1. SbVBr8 [P2], -3% biaxial strain in the (010) plane: DFT-LDA volume 27 Å³/atom
2. PbSn [Pm-3m]: PET-OMAD-S (machine-learned potential) volume 28 Å³/atom
3. TaAsI [P-6m2]: r²SCAN+D3(BJ) volume 24 Å³/atom
4. AlB5As6 [Pm], (100)-plane biaxial strain: +3%: rev-vdW-DF2 volume 16 Å³/atom
5. natrite (Na2CO3), (100)-plane biaxial strain: +3.6%: GGA-PBE volume 13 Å³/atom; vs expt.: unstrained Na2CO3 (C2/m): volume 11.52 Å³/atom (diffraction)
6. HfZrNbN3 [I4mm]: r²SCAN volume 11 Å³/atom
7. W2SeTe3 [P3m1], under 4 GPa pressure: MACE-MPA-0+D3(BJ) (machine-learned potential) volume 22 Å³/atom
8. Pb3SeTe2 [I4/mmm]: GGA-PBEsol volume 32 Å³/atom
9. Hf4C3N [Pm-3m]: PET-OMat-S (machine-learned potential) volume 12 Å³/atom
10. SnSiSe4 [C2], (001)-plane biaxial strain: -0.5%: MACE-MPA-0 (machine-learned potential) volume 33 Å³/atom
11. GeBiSbSe4 [R3m]: DFT-LDA volume 25 Å³/atom
12. Al3InN4 [I4/mmm], ε_[001] = +2.4%, uniaxial: SevenNet-l3i5 (machine-learned potential) volume 10 Å³/atom
13. ZrFe4Al8 [I4/mmm], spin-unpolarized: GGA-PBEsol volume 14 Å³/atom
14. Zn2GaSi [Fm-3m]: GGA-PBEsol volume 16 Å³/atom
15. GeRuSe4 [Cmmm]: MACE-MPA-0 (machine-learned potential) volume 23 Å³/atom
16. KLaHf2O6 [P4/mmm]: MACE-MPA-0 (machine-learned potential) volume 14 Å³/atom
17. simple cubic Bi: TPSS volume 34 Å³/atom; vs expt.: Bi (R-3m): volume 35.39 Å³/atom (diffraction)
18. L10 PtPd: GGA-PBEsol volume 15 Å³/atom
19. NbWSe2Te2 [P-6m2], ε_[11-20] = -0.5%, uniaxial: rev-vdW-DF2 volume 23 Å³/atom
20. Sr2ZnN2 [I4/mmm]: PET-OMAD-S+D3(BJ) (machine-learned potential) volume 18 Å³/atom; vs expt.: volume 19.24 Å³/atom (diffraction)
21. InGa5N6 [Cm]: PET-OMat-S (machine-learned potential) volume 12 Å³/atom
22. Mg4HfN4 [P-43m]: PET-MAD-S 1.6 (machine-learned potential) volume 13 Å³/atom
23. MoSeTe [P-6m2]: optB88-vdW volume 24 Å³/atom
24. ScBN2 [P4/mmm]: PET-OMAD-S (machine-learned potential) volume 9 Å³/atom
25. 4H-Ge: GFN1-xTB (tight binding) volume 24 Å³/atom; vs expt.: Ge (Fd-3m): volume 22.63 Å³/atom (298 K, diffraction)
26. CaMnPb2 [I4/mmm]: GGA-PBE (remark: not the ground state) volume 27 Å³/atom
27. T-La2CuO4 [I4/mmm], ε_[001] = +1%, uniaxial: PET-MAD-S 1.6 (machine-learned potential) volume 13 Å³/atom; vs expt.: unstrained La2CuO4 (Cmce): volume 13.63 Å³/atom (diffraction)
28. Cd2Zn3Se5 [R3m]: DFT-LDA volume 24 Å³/atom
29. rutile NbO2 [P42/mnm], at 6 GPa: revPBE volume 12 Å³/atom; vs expt.: NbO2 (I41/a) at ambient pressure: volume 11.59 Å³/atom (diffraction)
30. CdSnP2 [R3m], ε_[0001] = +0.75%, uniaxial: GGA-PBE volume 27 Å³/atom
31. Pt3S2Se4 [P3m1], (0001)-plane biaxial strain: +1.5%: r²SCAN+D3(BJ)-ATM (remark: doubtful: it relaxed to a cell whose proportions differ from the given one's by over 8%) volume 21 Å³/atom
32. ZrTiCu2 [Amm2]: PET-OMAD-S (machine-learned potential) volume 15 Å³/atom